{"compound": "monoclinic Mg3Hf2Nb2S8", "space_group": "Cm, No. 8", "method": "DFT (r2SCAN)", "computed band gap [eV]": 0.4}
{"compound": "trigonal Si4B28O29S14", "space_group": "P3, No. 143", "method": "r2SCAN+rVV10", "computed band gap [eV]": 3.5}
{"compound": "tetragonal GeSi2O6", "space_group": "I-42d, No. 122", "method": "GW (G₀W₀@r2SCAN)", "computed band gap [eV]": 9.0}
{"compound": "tetragonal LaMg2H7", "space_group": "P41212, No. 92", "method": "hybrid DFT (HSE06)", "computed band gap [eV]": 2.2}
{"compound": "orthorhombic (H3O)Cl5", "space_group": "Pmn21, No. 31", "method": "r2SCAN+D4", "computed band gap [eV]": 3.0}
{"compound": "tetragonal BaZnAsF", "space_group": "P4/nmm, No. 129", "method": "hybrid DFT (HSE06)", "computed band gap [eV]": 1.0}
{"compound": "rhombohedral BaCa(CO3)2 (barium calcium carbonate)", "space_group": "R-3c, No. 167", "method": "DD-r2SCANH with spin-orbit coupling", "computed band gap [eV]": 8.9}
{"compound": "monoclinic RbOsOF4", "space_group": "C2/m, No. 12", "method": "r2SCAN+rVV10", "computed band gap [eV]": 1.1}
{"compound": "triclinic LuHf2TaO8", "space_group": "P1, No. 1", "method": "DFT (r2SCAN)", "computed band gap [eV]": 4.5}
{"compound": "orthorhombic RbIF8", "space_group": "Amm2, No. 38", "method": "DFT (LDA)", "computed band gap [eV]": 1.6}
{"compound": "GeOS", "space_group": "Pmc21", "method": "hybrid DFT (HSE06)", "computed band gap [eV]": 4.0}
{"compound": "trigonal CuInS2 (copper indium sulfide)", "space_group": "P3m1, No. 156", "method": "r2SCAN+rVV10", "computed band gap [eV]": 0.6, "expt.": "CuInS2 (chalcopyrite, I-42d): band gap = 1.53 eV (300 K)"}
{"compound": "Cr3O8", "space_group": "P21/c", "method": "DFT (r2SCAN)", "computed band gap [eV]": 0.5}
{"compound": "tetragonal YbNiBeSi2", "space_group": "I-4m2, No. 119", "method": "DFT (r2SCAN)", "computed band gap [eV]": 0.0}
{"compound": "C14 Laves phase ZrRu2", "method": "DFT (r2SCAN)", "computed band gap [eV]": 0.0, "expt.": "band gap = 0 eV (C14, a metal, no gap)"}
{"compound": "monoclinic OsS2Br6", "space_group": "C2/c, No. 15", "method": "r2SCAN+rVV10", "computed band gap [eV]": 1.5}
{"compound": "tetragonal SrPdSi3", "space_group": "I4mm, No. 107", "method": "r2SCANh", "computed band gap [eV]": 0.0}
{"compound": "orthorhombic ErMo2GaAl3", "space_group": "Fmm2, No. 42", "method": "DFT (r2SCAN)", "remark": "4f levels left out", "computed band gap [eV]": 0.0}
{"compound": "rhombohedral Sc2CF2", "space_group": "R-3m, No. 166", "method": "DFT (r2SCAN)", "computed band gap [eV]": 1.3}
{"compound": "triclinic BaPb2(PF6)F5", "space_group": "P-1, No. 2", "method": "r2SCAN+rVV10", "computed band gap [eV]": 5.7}
{"compound": "trigonal Cs2RbBe2TaO6", "space_group": "P-3m1, No. 164", "method": "hybrid DFT (HSE06)", "computed band gap [eV]": 4.7}
{"compound": "LuAl2B6", "space_group": "Immm", "method": "DFT-PBE", "computed band gap [eV]": 0.0}
{"compound": "hexagonal LaCd3P3", "space_group": "P63/mmc, No. 194", "method": "hybrid DFT (HSE06)", "computed band gap [eV]": 1.1, "expt.": "band gap = 0.73 eV (hexagonal ScAl3C3-type, powder, diffuse reflectance)"}
{"compound": "Cs2NaGaAs2", "space_group": "Ibam", "method": "HSEsol", "computed band gap [eV]": 1.7}
{"compound": "orthorhombic LiMn2Te2I", "space_group": "Cmc21, No. 36", "method": "hybrid DFT (HSE06)", "computed band gap [eV]": 3.5}
{"compound": "orthorhombic K2NaGaP2", "space_group": "Ibam, No. 72", "method": "hybrid DFT (HSE06)", "computed band gap [eV]": 2.2}
{"compound": "trigonal La3HfSb5", "space_group": "P-31m, No. 162", "method": "hybrid DFT (HSE06)", "computed band gap [eV]": 0.0}
{"compound": "orthorhombic NpCoSi2", "space_group": "Cmcm, No. 63", "method": "DFT-PBE", "computed band gap [eV]": 0.0}
{"compound": "KAg3F4", "space_group": "Pm-3m", "method": "DFT (r2SCAN)", "computed band gap [eV]": 0.7}
{"compound": "Hg2S2O6", "space_group": "R-3", "method": "DFT (r2SCAN)", "computed band gap [eV]": 2.6}
{"compound": "ZnSc2Te4 spinel", "method": "hybrid DFT (HSE06)", "computed band gap [eV]": 0.2}
{"compound": "tetragonal UGeAs", "space_group": "I4/mmm, No. 139", "method": "DFT (r2SCAN)", "computed band gap [eV]": 0.0}